{"compound": "T′-Nd2CuO4", "space_group": "I4/mmm", "method": "r²SCAN+rVV10", "remark": "4f moments left out", "spin magnetic moment of Cu [Bohr magnetons]": 0.48, "expt.": "ordered moment = 0.46 μB (for Cu, 80 K, neutron powder diffraction)"}
{"compound": "antimony selenoiodide (SbSeI)", "space_group": "Pnma, No. 62", "method": "vdW-DF3-opt2", "calculated smallest direct band-gap energy E_g,dir [eV]": 1.29}
{"compound": "α-tungsten monoboride", "space_group": "I4₁/amd, No. 141", "method": "HSEsol", "second-order elastic constant C33 [GPa]": 666, "second-order elastic constant C44 [GPa]": 262, "second-order elastic constant C66 [GPa]": 293}
{"compound": "gadolinium arsenide (GdAs)", "space_group": "Fm3̄m, No. 225", "method": "revPBE", "spin magnetic moment of Gd [Bohr magnetons]": 6.95}
{"compound": "CrB-type NiPr", "method": "OFR2", "formation energy [eV/atom]": -0.27, "expt.": "formation enthalpy = -56.2 kJ/mol, or -0.291 eV/atom (CrB type)"}
{"compound": "Pt₃Er", "space_group": "Pm3̄m, No. 221", "method": "optB86b-vdW", "formation energy [eV/atom]": -1.09, "expt.": "formation enthalpy = -374.4 kJ/mol (powder, direct synthesis calorimetry)"}
{"compound": "CrAs", "space_group": "Pnma", "method": "revPBE", "rigidity modulus μ of the isotropic aggregate [GPa]": 62.5, "polycrystalline Young's modulus E [GPa]": 148, "isotropic Poisson ratio ν": 0.184, "second-order elastic constant C11 [GPa]": 141, "second-order elastic constant C12 [GPa]": 51.5, "second-order elastic constant C13 [GPa]": 48.0}
{"compound": "In₂EuAs₂", "space_group": "P6₃/mmc, No. 194", "method": "HSE06", "calculated electronic band gap [eV]": 0.00, "expt.": "In2EuAs2 (P63/mmc): band gap = 0.1 eV (doped, infrared interband onset)"}
{"compound": "zirconium dodecaboride (ZrB₁₂)", "space_group": "Fm3̄m, No. 225", "method": "rVV10", "second-order elastic constant C33 [GPa]": 432, "second-order elastic constant C44 [GPa]": 253, "second-order elastic constant C66 [GPa]": 253, "expt.": "C44 = 265 GPa (low-temperature measurement)"}
{"compound": "cubic europium titanium oxide", "method": "vdW-DF2", "second-order elastic constant C33 [GPa]": 297, "second-order elastic constant C44 [GPa]": 92.2, "second-order elastic constant C66 [GPa]": 92.2, "expt.": "C44 = 116.3 GPa (cubic perovskite, single crystal, 288 K, resonant ultrasound spectroscopy)"}
{"compound": "Ca3Al2Si3O12", "space_group": "Ia-3d", "method": "r²SCAN+rVV10", "cohesive energy (E_c) [eV/atom]": 6.51}
{"compound": "alpha-strontium orthophosphate", "method": "LDA", "rigidity modulus μ of the isotropic aggregate [GPa]": 56.2, "polycrystalline Young's modulus E [GPa]": 144, "isotropic Poisson ratio ν": 0.282, "second-order elastic constant C11 [GPa]": 175, "second-order elastic constant C12 [GPa]": 71.4, "second-order elastic constant C13 [GPa]": 67.5}
{"compound": "RhSb3", "space_group": "Im-3", "method": "BEEF-vdW", "calculated electronic band gap [eV]": 0.00}
{"compound": "zirconium silicon sulfide (ZrSiS)", "space_group": "P4/nmm, No. 129", "method": "r²SCAN+D3", "longitudinal acoustic velocity (v_L) [km s⁻¹]": 7.40, "transverse speed of sound [km s⁻¹]": 4.48, "T_D [K]": 572}
{"compound": "Li₆Rb₅B₁₁O₂₂", "space_group": "C2, No. 5", "system": "structure relaxed at the r²SCAN level", "method": "evGW0", "calculated smallest direct band-gap energy E_g,dir [eV]": 8.29}
{"compound": "rock-salt silver(I) bromide", "space_group": "Fm3̄m, No. 225", "method": "OFR2", "formation energy [eV/atom]": -0.35, "expt.": "formation enthalpy = -100 kJ/mol (298 K)"}
{"compound": "zircon-type lutetium orthophosphate", "space_group": "I4₁/amd, No. 141", "method": "vdW-DF2", "formation energy [eV/atom]": -3.13, "expt.": "formation enthalpy = -1956 kJ/mol (powder, 298.15 K, oxide-melt solution calorimetry)"}
{"compound": "hP12-tungsten diboride", "method": "revPBE", "V/N [Å³/atom]": 9.3, "expt.": "volume = 8.91 Å³/atom (diffraction)"}
{"compound": "Th₂Cu₃K₃S₇", "space_group": "Cmcm, No. 63", "system": "structure relaxed at the r²SCAN level", "method": "r²SCAN0", "calculated smallest direct band-gap energy E_g,dir [eV]": 3.22, "expt.": "optical gap = 2.49 eV (at an unstated temperature, by optical spectroscopy)"}
{"compound": "CsCl-type TlBr", "space_group": "Pm-3m", "method": "r²SCAN0", "T_D [K]": 124, "expt.": "Debye temperature = 115 K"}
{"compound": "triclinic ruthenium tetraphosphide", "method": "r²SCANh", "formation energy [eV/atom]": -0.58}
{"compound": "elemental silver (Ag)", "space_group": "Fm3̄m, No. 225", "method": "PBE+D3", "V/N [Å³/atom]": 16.9, "expt.": "volume = 16.87 Å³/atom (diffraction)"}
{"compound": "GdFe3(BO3)4", "space_group": "R32", "method": "vdW-DF-cx", "remark": "in its own antiferromagnetic order", "net magnetic moment μ [μB per atom]": 0.00}
{"compound": "CsCl-type CsBr", "space_group": "Pm-3m", "method": "rVV10", "second-order elastic constant C33 [GPa]": 33.4, "second-order elastic constant C44 [GPa]": 10.2, "second-order elastic constant C66 [GPa]": 10.2, "expt.": "C44 = 7.5 GPa (CsCl structure, single crystal, 298 K, adiabatic, ultrasonic)"}